Crystal & Symmetry & System & Functional & Remark & Result & observed \\
\hline
TbTh3 & Pm-3m & (221) surface & r2SCAN & - & surface energy 1.1 J/m2 & - \\
AgAsF₆Se₃ & C2/m & - & r2SCAN+rVV10 & - & net moment 0.0 μB/atom & - \\
InSc₂Se & P4/nmm & neutral V_{Se} center & r2SCAN & - & change of the net moment by a vacancy 0.00 μB & - \\
LiNbO3-type O₃PbZn(112̄6) & R3c & - & r2SCAN+rVV10 & - & surface energy 1.3 J/m2 & - \\
Al₆Fe₆Y & Immm & - & r2SCAN & - & bulk modulus 119 GPa & - \\
N₆Zn & P2₁/c & Na_{Zn} center & the study of a defect (r2SCAN+rVV10, against HSE06's band edges) & - & defect's formation energy in mid-gap, under the growth that favours it -1.50 eV & - \\
AuK₂Zn & R3m & - & r2SCAN+rVV10 & - & density 3.73 g/cm³; energy above competing phases 35 meV/atom; cohesive energy 1.98 eV/atom; states at Fermi level 0.47 per eV per atom & - \\
Bi₃Br₂NaO₄ & Amm2 & - & r2SCAN & - & net moment 0.0 μB/atom & - \\
Cd₁₆OSe₁₅ & I4̄3m & spin polarization neglected & r2SCAN & - & volume 28 Å³/atom & - \\
MgO₄W & Cmmm & - & an optimally tuned hybrid with spin-orbit coupling & - & computed band gap 3.2 eV & MgO4W (P2/c): band gap = 4.95 eV (77 K, excitation threshold of thermally stimulated luminescence) \\
CdInPS & R3m & - & r2SCAN+rVV10 & - & density 4.77 g/cm³; energy above competing phases 11 meV/atom; cohesive energy 3.20 eV/atom & - \\
AlInS₄Zn & I4̄ & - & r2SCAN+rVV10 & - & energy of the cheapest swap of two unlike atoms 0.20 eV & - \\
GaIn₃O₆ & Ia3̄ & spin polarization neglected & r2SCAN & - & energy of formation -1.9 eV/atom & - \\
LiNbO3-type O₃SnZn & - & - & PBEsol & - & density 6.84 g/cm³; energy above competing phases 30 meV/atom & - \\
Au₂CaCd₅ & Immm & - & r2SCAN & - & density 9.25 g/cm³; energy above competing phases 9 meV/atom; cohesive energy 2.13 eV/atom; states at Fermi level 0.38 per eV per atom & - \\
CF₂O & P4̄2₁m & - & r2SCAN+rVV10 & - & energy of formation -1.6 eV/atom & - \\
Cu₂Ge₂Nd & I4/mmm & - & r2SCAN & - & volume 17 Å³/atom & - \\
GaNaO₈S₂ & C2/m & - & r2SCAN+rVV10 & - & shear modulus 40 GPa; Young's modulus 96 GPa & - \\
D019 GeMn₃(0001) & - & - & r2SCAN & - & work function 4.2 eV & - \\
cubic GeTe & Fm3̄m & - & HSEsol & - & computed least direct gap 0.33 eV; density 6.49 g/cm³; energy above competing phases 30 meV/atom & density = 5.97 g/cm³ (NaCl type, solid at the melting point) \\
PdTe7Se32 & P1 & (210) surface & r2SCAN+rVV10 & - & surface energy 0.2 J/m2 & - \\
CuRh₂Ti(111) & P4/mmm & - & the study of adsorption in the RPA (on RPBE's orbitals and structures) & - & energy of CO on one atom less that at its best other site, in the RPA 0.09 eV & - \\
CaCd₂P₂ & P3̄m1 & - & a search for surface states (r2SCAN+rVV10) & may differ on a face or cut of like energy & computed reach of empty surface states into the gap 0.00 eV; computed reach of filled surface states into the gap 0.02 eV; computed part of the gap that surface states fill 0.02 eV & - \\
wurtzite AsIn & - & Hᵢ center & r2SCAN+rVV10, against HSE06's band edges & - & formation energy of interstitial H⁺ at the valence-band top 1.28 eV & - \\
rocksalt CTi & - & spin polarization neglected & r2SCAN+rVV10 & - & density 4.93 g/cm³; cohesive energy 7.33 eV/atom; states at Fermi level 0.124 per eV per atom & CTi (cubic, Fm-3m): density = 4.93 g/cm³ (293 K), cohesive energy = 7.1 eV per atom (atomization energy from thermochemical data at 298 K) \\
CuKPtSe₅ & P2₁/m & - & r2SCAN+rVV10 & - & net moment 0.0 μB/atom & - \\
FeGaMn₄ & Cmmm & - & r2SCAN & - & energy of formation -0.1 eV/atom & - \\
CrKO₇V₂ & P2/c & - & r2SCAN+U & the magnetic order is undecided & largest atomic moment 2.38 μB; magnetisation 0.26 T; lead of parallel spins over the best other order 0.0 meV per magnetic atom & - \\
S₃Sb₄Se₃ & Pmc2₁ & - & r2SCAN+rVV10 & - & density 5.26 g/cm³; energy above competing phases 7 meV/atom; cohesive energy 3.15 eV/atom & - \\
Ca3GeBr2 & Immm & - & the study of doping limits (r2SCAN, against HSE06's band edges) & - & n-type doping limit below the conduction-band bottom -0.29 eV; p-type doping limit above the valence-band top -0.36 eV; higher doping limit -0.29 eV & - \\
PX-phase O₃PbTi & - & - & HSE06 & - & energy of formation -2.4 eV/atom & O3PbTi (P4mm): formation enthalpy = -1194 kJ/mol (298 K, Kubaschewski's thermochemical tables) \\
Cu₂GeS₄Sr & P3₂21 & - & the study of doping limits (r2SCAN+rVV10, against HSE06's band edges) & - & n-type doping limit below the conduction-band bottom 1.13 eV; p-type doping limit above the valence-band top -0.16 eV & - \\